| crystal | space group | method | volume [Å³/atom] | experiment |
|---|---|---|---|---|
| RaCoO3 | P63/mmc | r²SCAN+U | 14.0 | - |
| LiScOS | P2₁/c | r2SCAN | 14.9 | - |
| rubidium tellurite | C2/m | r2SCAN | 23.4 | volume = 22.73 Å³/atom (diffraction) |
| monoclinic potassium hexafluoroyttrate | - | r2SCAN | 18.5 | - |
| AgAu₄Zn₃ | I4/mmm | r2SCAN | 16.1 | - |
| Cu₂ZnTeO₆ | C2/c | r2SCAN | 12.5 | - |
| Sr2Ag3In4Ge | P-4m2 | r2SCAN | 25.3 | - |
| Hf₂RuB₂ | P4/mbm | r2SCAN | 12.7 | - |
| Sc3RhPdPtGa3 | P-6 | r2SCAN | 17.0 | - |
| Cs2NbSe2S | C2/m | r²SCAN+rVV10 | 37.5 | - |
| Bi2O3 | Pm | r2SCAN | 17.4 | Bi2O3 (P-421c): volume = 16.88 Å³/atom (diffraction) |
| Hf₂CuSi₂ | C2/m | r2SCAN | 15.8 | - |
| Hf₂AuB₂ | Cmmm | r2SCAN | 13.7 | - |
| NbON | P1 | r2SCAN | 10.8 | NbON (P21/c): volume = 10.65 Å³/atom (diffraction) |
| Y3Sb2S | P-3m1 | r²SCAN+rVV10 | 26.5 | - |
| Au₉Zn₄ | I4/m | r2SCAN | 16.4 | - |
| YPd₂Zn₉ | I4₁/amd | r2SCAN | 15.5 | - |
| C3H9F6N3O2V2 | P2221 | r²SCAN+U+rVV10 | 9.8 | volume = 10.21 Å³/atom (93 K, diffraction) |
| CsTcBr₆ | C2/m | r²SCAN+rVV10 | 34.1 | - |
| CsIBr₄ | C2/c | r²SCAN+rVV10 | 37.5 | - |
| La3Ga3Al2 | Cmcm | r2SCAN | 24.6 | - |
| cobalt chromate | I4₁md | r²SCAN+U | 9.0 | CoCrO4 (Cmcm): volume = 11.92 Å³/atom (diffraction) |
| Hf3ZnGa3 | C2/m | r2SCAN | 17.7 | - |
| LaCo₄Sn₆ | I4̄2m | r2SCAN | 19.3 | - |
| anti-K2NiF4-type Sr₄P₂O | - | r²SCAN+rVV10 | 26.1 | - |
| Y8Si3Te4Se | R-3m | r²SCAN+rVV10 | 27.0 | - |
| C₈H₆Cl₂LiN₂O₅ | P1̄ | r²SCAN+rVV10 | 11.6 | volume = 12.33 Å³/atom (293 K, diffraction) |
| RbK₂Tl₃Br₆ | C2/m | r²SCAN+rVV10 | 36.4 | - |
| BaPd2Al | Pmmn | r2SCAN | 23.9 | - |
| Mg₄Pd₅Au₄ | I4/m | r2SCAN | 16.2 | - |
| BiZrNbO₆ | P3̄1c | r2SCAN | 13.8 | - |
| Sc4Mg3Al | P4/mmm | r2SCAN | 22.2 | - |